Calculated properties

cubic FeI6Pb2 (space group No. 225)
functional: MACE-MPA-0 (machine-learned potential)
volume: 35.8 Å³/atom

orthorhombic AlIn3N2Sb2 (space group No. 35)
functional: PBE
volume: 22.8 Å³/atom

trigonal AlGa3N3P (space group No. 156)
functional: PET-OMAD-S (machine-learned potential)
volume: 13.0 Å³/atom

tetragonal O2Ti (space group No. 137)
functional: AM05
volume: 9.7 Å³/atom
measured: O2Ti (P42/mnm): volume 10.41 Å³/atom (diffraction)

tetragonal N11Na3V6 (space group No. 100), at a pressure of 2.5 GPa
functional: PBEsol
volume: 13.2 Å³/atom

rhombohedral LaSSeTl (space group No. 160)
functional: PBE
volume: 31.2 Å³/atom

tetragonal O6Pb2TiZr (space group No. 99)
functional: PBEsol
volume: 13.4 Å³/atom

trigonal AlGaPSb (space group No. 156)
functional: r²SCAN
volume: 24.7 Å³/atom

orthorhombic CoMn2Ni4Pt (space group No. 25)
functional: PBEsol
volume: 11.3 Å³/atom

rhombohedral AlLaO3 (space group No. 148)
functional: LDA
volume: 12.0 Å³/atom
measured: AlLaO3 (Pm-3m): volume 11.08 Å³/atom (diffraction)

monoclinic CdMgS4Zn2 (space group No. 6)
functional: PBE
volume: 22.2 Å³/atom

trigonal N3NbZr2 (space group No. 164)
functional: PBEsol
volume: 11.3 Å³/atom

PtNi3TiSi (space group P3m1)
functional: SevenNet-l3i5 (machine-learned potential)
volume: 12.8 Å³/atom

wurtzite CdTe (space group No. 186)
functional: PBE
volume: 36.3 Å³/atom
measured: CdTe (F-43m): volume 34.01 Å³/atom (diffraction)

orthorhombic O4SiSn (space group No. 65)
functional: PET-OMAD-S (machine-learned potential)
volume: 9.9 Å³/atom

Na3Ba2VO6 (space group Fddd)
functional: PBE+U
volume: 15.7 Å³/atom

cubic Cu4In7Sn (space group No. 215)
functional: LDA
volume: 19.9 Å³/atom

RuNiGe2 (space group Pmn21), at 15 GPa
functional: r²SCAN
volume: 13.1 Å³/atom

CdNiO2 (space group R-3m)
functional: PBE
volume: 11.3 Å³/atom

IrCu7 (space group P4/mmm), +1.5% uniaxial strain along [110]
functional: PBEsol
volume: 11.9 Å³/atom

trigonal InNSbTl (space group No. 156)
functional: PBE+D3(BJ)
volume: 23.9 Å³/atom

SnO2 (space group P3221)
functional: PBEsol
volume: 16.4 Å³/atom
measured: SnO2 (P42/mnm): volume 11.97 Å³/atom (diffraction)

rhombohedral BiO3Ru (space group No. 161), -1.5% equibiaxial strain in (0001)
functional: MACE-MPA-0 (machine-learned potential)
remark: doubtful: it relaxed to a cell whose proportions differ from the given one's by over 8%
volume: 12.7 Å³/atom

trigonal Hg3SeTe2 (space group No. 156)
functional: PET-OMAD-S (machine-learned potential)
volume: 32.7 Å³/atom